DFT results

Crystal, Symmetry, System, Theory, Result, experiment
LuO(OH), "P2_1/c, no. 14", -, HSE06, theoretical lowest direct bandgap 5.96 eV; density 8.36 g/cm³, -
cubic PbTiO3, "Pm-3m, no. 221", -, r2SCAN, formation energy from the elements -2.5 eV per atom, "PbTiO3 (P4mm): formation enthalpy = -1194 kJ/mol, or -2.476 eV/atom (298 K, Kubaschewski's thermochemical tables)"
tetragonal scheelite BiVO4, I41/a, -, PBE, formation energy from the elements -2.0 eV per atom, -
KOCN, P4mm, -, r2SCAN, total magnetic moment per atom 0.0 Bohr magnetons per atom, -
Mo4Ir15P, "R-3m, no. 166", -, r2SCAN, density 19.14 g/cm³; decomposition energy ΔE_d (compound minus competing phases) 149 meV atom⁻¹; energy of cohesion 6.85 eV per atom; DOS at the Fermi level 0.61 per eV per atom, -
Cd2TeSe, "R3m, no. 160", -, r²SCAN+rVV10, volume 31 Å³ per atom, -
RbMnBr3, "Pm-3m, no. 221", transition: Néel, "r²SCAN fit to orders, mean field", mean-field Néel temperature T_N from energy mapping 209 K, -
CsFeSnTe3, Fmmm, -, r²SCAN+rVV10, max. atomic moment 3.31 μB; volume magnetization μ_0M 0.00 T; magnitude of the spin polarisation P at the Fermi energy 0.0 %; ferromagnetic stabilization energy relative to the lowest competing magnetic order -247 meV per magnetic atom, -
alpha-MnSO4, -, -, PBEsol+U+V, fraction of d character at the top of the valence band in PBEsol+U+V 17 %; mean Hubbard parameter U from linear-response calculations 6.93 eV; average metal–ligand intersite Hubbard V from linear response 1.10 eV, -
V2O5, Fdd2, -, HSE06, theoretical lowest direct bandgap 4.29 eV, "V2O5 (Pmmn): smallest direct gap = 2.3 eV (powder, diffuse reflectance)"
LaPt2Si2, I4/mmm, -, r2SCAN, bulk modulus K 149 GPa, -
VNiBe, Pnma, -, r2SCAN, volume 10 Å³ per atom, -
NaAsF6, Fm-3m, -, "G₀W₀@r²SCAN, before the exciton", "theoretical E_g (G0W0, no excitonic correction) 11.71 eV", -
LiAlSi2O6, "C2/c, no. 15", -, PBE, density 3.07 g/cm³; decomposition energy ΔE_d (compound minus competing phases) 35 meV atom⁻¹; energy of cohesion 6.05 eV per atom, "density = 3.2 g/cm³ (spodumene, specific gravity of mineral)"
Tm2Ir5B2, "R-3m, no. 166", -, PBE, volume 15 Å³ per atom, -
NaLiSO4, I-4, -, HSE06, formation energy from the elements -1.9 eV per atom, -